DFT results

formula, symmetry, case, measured, method, remark, result
MnCuGa, -, "thin (11-20)-oriented layer, about 8 Å thick, with Ni for the outermost Cu", -, PBEsol+DMFT, -, maximum dynamically screened moment of a d shell in the paramagnetic state 3.592 Bohr magnetons; maximum equal-time d-shell moment 3.727 Bohr magnetons
orthorhombic ordered In0.25Ga0.25Al0.5P, "P2221, no. 17", "substitutional zinc on the gallium site (ZnGa), 1 in 4", -, DFT-r2SCAN, -, unit-cell edge length a 5.566 Å; unit-cell parameter b 11.19 Å; unit-cell parameter c 5.558 Å; mean distance between the dopant and its 4 nearest neighbours 2.370 Å; relative change in volume per atom -0.127 %
tetragonal NbV4Mn5, "P4/mmm, no. 123", -, -, DFT-r2SCAN, -, ΔE_f -0.09 eV per atom
Nb3W2Mo2, R-3m, "(10-11) surface, 11.5 Å film", -, DFT-r2SCAN, -, average distance from each atom to its closest neighbor 2.655 Å; geometric slab thickness excluding atomic radii 10.36 Å; min. internuclear distance 2.475 Å
ilmenite ZnSnO3, -, -, "band gap = 3.7 eV (powder, optical absorption)", DD-RSH-CAM, -, calculated largest energy gap near the Fermi level 4.877 eV; calculated HOMO-LUMO energy gap ΔE_HL 4.877 eV
ZrTiSe4, P2/m, "Nb substituting for Zr, 1 in 4", -, r²SCAN+D3(BJ), -, substitution energy E_sub 1.99 eV
cubic ordered Sn0.5Si2.5N4, "F-43m, no. 216", -, -, AM05, -, calculated energy gap 3.35 eV
rhombohedral GeSbTe3, "R3m, no. 160", "nanosheet, 1 layer", -, DFT (LDA), doubtful, electronic density of states near the Fermi level (within about 0.2 eV) 0.436 states/eV per atom
monoclinic Y2V2O7, "C2/m, no. 12", "substitutional sulfur on the oxygen site (S_O) (site 3 of 3), 1 in 21", -, DFT-HSE06, doubtful: it includes the strain energy of another functional's geometry, substitution energy E_sub 2.16 eV
Mg2Zn3Ga4, Fmmm, "(110) surface, 6.6 Å film", -, DFT-r2SCAN, "doubtful: the cells may differ in a second way, such as a distortion that only some of them made, so their differences needn't come from the stated change", geometric slab thickness excluding atomic radii 5.533 Å
orthorhombic PbO, "P212121, no. 19", "(100) slab, 7.9 Å film", -, HISS, doubtful: it includes the strain energy of another functional's geometry, specific surface energy 0.23 J m⁻²
cubic ZrV4Mo, "F-43m, no. 216", "neutral zirconium-site vacancy (v_Zr), 24-atom cell", -, DFT-r2SCAN, doubtful: the result may have an error that comes from the set-up or the analysis, average outward breathing displacement of the defect's nearest neighbours -0.016 Å